Q: What does r2SCAN+rVV10 give for Ag<sub>2</sub>AuBr<sub>6</sub> (space group No. 2)?
A: The bulk elastic modulus is 13 GPa.

Q: What does r²SCAN give for RuCu48Sn15 (space group Fmm2)?
A: The bulk elastic modulus is 125 GPa.

Q: What does r2SCAN+U+rVV10 give for Mn<sub>2</sub>Ge<sub>3</sub>O<sub>8</sub> (space group No. 12)?
A: The bulk elastic modulus is 171 GPa.

Q: What does r²SCAN give for KPd<sub>2</sub>Hg<sub>3</sub> (space group No. 63)?
A: The bulk elastic modulus is 42 GPa.

Q: What does r²SCAN give for Pd<sub>13</sub>Ga<sub>5</sub> (space group No. 12)?
A: The bulk elastic modulus is 169 GPa.

Task: estimate the r²SCAN result for EuOs<sub>2</sub>P<sub>2</sub> (space group No. 139).
Answer: bulk elastic modulus 94 GPa

Task: estimate the r2SCAN+rVV10 result for TaNi<sub>2</sub>Te<sub>3</sub> (space group No. 11).
Answer: bulk elastic modulus 38 GPa

Q: What does r²SCAN give for Sc<sub>3</sub>Hf<sub>2</sub>Sb<sub>3</sub> (space group No. 63)?
A: The bulk elastic modulus is 78 GPa.

Q: What does r2SCAN+rVV10 give for In<sub>9</sub>SnTe<sub>6</sub> (space group No. 87)?
A: The bulk elastic modulus is 28 GPa.

Measurements on Ga2Se3 (Cc) find a bulk modulus of 51 GPa (powder, high-pressure X-ray diffraction).
Q: What does r2SCAN+rVV10 give for beta-Ga2Se3 (space group Cc)?
A: The bulk elastic modulus is 38 GPa.

Task: estimate the r²SCAN result for Hg<sub>2</sub>Nb<sub>2</sub>O<sub>7</sub> pyrochlore.
Answer: bulk elastic modulus 168 GPa

Q: What does r²SCAN give for KTP-type AgTiO(PO<sub>4</sub>)?
A: The bulk elastic modulus is 77 GPa.

Q: What does r²SCAN give for Al<sub>5</sub>Ge (space group No. 65)?
A: The bulk elastic modulus is 85 GPa.

Task: estimate the r2SCAN+rVV10 result for LiMnF<sub>6</sub> (space group No. 148).
Answer: bulk elastic modulus 30 GPa

Q: What does r²SCAN give for Nd<sub>3</sub>AlC (space group No. 221)?
A: The bulk elastic modulus is 67 GPa.

Task: estimate the r2SCAN+U+rVV10 result for CuMnCl<sub>3</sub> (space group No. 62).
Answer: bulk elastic modulus 31 GPa